Simulation summary

crystal & symmetry & case & lab value & theory & remark & average volume per atom [Å³/atom] \\
\hline
Sc$_{2}$HfZr$_{2}$Co$_{2}$ & P1, #1 & uniaxial strain ε = +1% along [100] & - & PET-OMat-S (machine-learned potential) & - & 19.6 \\
Ti$_{2}$Cr$_{2}$CN$_{3}$ & Cmm2, #35 & - & - & PBEsol & - & 8.9 \\
Pb$_{3}$SnSe$_{3}$Te & Amm2, #38 & -1% isotropic strain within the (001) plane & - & PBEsol & - & 28.7 \\
Mg$_{5}$S$_{3}$Te$_{2}$ & Immm, #71 & - & - & r2SCAN & - & 21.1 \\
Ru$_{4}$CuAl$_{5}$ & P4/mmm, #123 & uniaxial strain ε = +1.5% along [100] & - & PET-OMAD-S (machine-learned potential) & - & 13.2 \\
La$_{4}$SnPbO$_{10}$ & P2/m, #10 & uniaxial strain ε = +3% along [010] & - & r2SCAN+rVV10 & - & 13.9 \\
As$_{2}$O$_{2}$Te & I4/mmm, #139 & - & - & SevenNet-0 (machine-learned potential) & doubtful: it relaxed to a cell whose proportions differ from the given one's by over 8% & 18.3 \\
C4H10N2O2 & Pnma & - & volume = 10.03 Å³/atom (293 K, diffraction) & r2SCAN+D4 & - & 9.3 \\
VNi2Al & P4/mmm & -1% biaxial strain in the (001) plane & - & PBEsol & - & 11.6 \\
Ge$_{7}$Si$_{2}$C & R3m, #160 & P = 12 GPa & - & PET-MAD-S 1.6 (machine-learned potential) & - & 17.8 \\
chalcopyrite zinc tin phosphide & - & +2% isotropic strain within the (110) plane & - & HSE06 & - & 23.4 \\
NaLiZnO$_{2}$ & P3m1, #156 & uniaxial strain ε = -3.6% along [0001] & - & HSE06 & - & 10.7 \\
Ta6GaSi & P-6m2 & - & - & r2SCAN & - & 17.1 \\
CaMg$_{2}$Au$_{2}$ & I4/mmm, #139 & - & - & vdW-DF-C09 & - & 22.0 \\
Sr$_{3}$BiO$_{6}$ & R$\bar{3}$, #148 & uniaxial strain ε = +0.5% along [0001] & - & MACE-MPA-0 (machine-learned potential) & - & 17.3 \\
Ni4RhAl5 & P4/mmm & - & - & PBEsol & - & 12.0 \\
Y$_{2}$Zr$_{2}$Se$_{3}$S$_{3}$ & Pm, #6 & - & - & BEEF-vdW & - & 25.8 \\
germanium (Ge) & R$\bar{3}$m, #166 & - & Ge (Fd-3m): volume = 22.64 Å³/atom (298 K, diffraction) & HSE06 & - & 19.2 \\
silver aluminum telluride (AgAlTe$_{2}$) & Amm2, #38 & - & AgAlTe2 (I-42d): volume = 29.31 Å³/atom (diffraction) & PBEsol & - & 30.3 \\
Hf$_{8}$Ru$_{3}$Pt & P4/mmm, #123 & - & - & r2SCAN & - & 18.6 \\
Mg$_{2}$RuH$_{6}$ & Fm$\bar{3}$m, #225 & - & - & r2SCAN & - & 8.0 \\
Cd$_{2}$Mg$_{2}$SSe$_{3}$ & P3m1, #156 & - & - & PBEsol & - & 26.3 \\
LaInS2 & R-3m & -1.5% biaxial strain in the (0001) plane & - & HSE06 & - & 28.5 \\
Zn6SSe2Te3 & Pmm2 & - & - & Stillinger-Weber (force field) & - & 25.2 \\